K₂Pd(SCN)₄ in P2₁/c
functional: DFT-HSE06
theoretical least direct gap: 2.91 eV
theoretical band gap with spin-orbit coupling: 2.86 eV

PbSnPoSe in R3m
functional: r2SCAN+rVV10
theoretical least direct gap: 0.18 eV
theoretical band gap with spin-orbit coupling: 0.00 eV

AgCuCr₂O₄ in P-6m2
functional: DFT-HSE06
theoretical least direct gap: 2.81 eV

Li2B4O7 in I41cd
functional: DFT-HSE06
theoretical least direct gap: 7.83 eV
theoretical band gap with spin-orbit coupling: 7.76 eV
expt.: optical gap = 7.3 eV (absorption edge)

MgRu₂O₆ in P321
functional: DFT-HSE06
theoretical least direct gap: 1.16 eV

NiTh(PO₄)₂ in P-3m1
functional: DFT-HSE06
theoretical least direct gap: 6.01 eV
theoretical band gap with spin-orbit coupling: 5.97 eV

Fr₂CuAmCl₆ in Fm-3m
functional: DFT-HSE06
theoretical least direct gap: 1.22 eV

AuGaO₂ in P6₃/mmc
functional: DFT-HSE06
theoretical least direct gap: 2.69 eV
theoretical band gap with spin-orbit coupling: 0.98 eV
theoretical least direct gap with spin-orbit coupling: 2.40 eV

YCrNpO6 in P-31c
functional: DFT-HSE06
theoretical least direct gap: 3.06 eV

antiperovskite K₃OBr
functional: DFT-HSE06
theoretical least direct gap: 2.20 eV
theoretical band gap with spin-orbit coupling: 2.19 eV

AgBiSe2 in I41/amd
functional: DFT-HSE06
theoretical least direct gap: 0.39 eV
theoretical band gap with spin-orbit coupling: 0.00 eV
expt.: AgBiSe2 (P-3m1): band gap = 0.6 eV (at an unstated temperature)

C₂₅H₂₈N₂O₁₂S₂ in P1
functional: DFT-HSE06
theoretical least direct gap: 3.46 eV
theoretical band gap with spin-orbit coupling: 3.43 eV

Sr₃Ce₂ThP₆ in C2/m
functional: DFT-HSE06
theoretical least direct gap: 1.36 eV
theoretical band gap with spin-orbit coupling: 1.08 eV
theoretical least direct gap with spin-orbit coupling: 1.26 eV

C₁₂H₁₈Br₄ in Cc
functional: DFT-HSE06
theoretical least direct gap: 5.37 eV
theoretical band gap with spin-orbit coupling: 5.34 eV

Cs2NaGaF6 in R-3m
functional: DFT-HSE06
theoretical least direct gap: 8.66 eV
theoretical band gap with spin-orbit coupling: 8.61 eV

C15H11Br2MnN3 in C2/c
functional: DFT-HSE06
theoretical least direct gap: 2.78 eV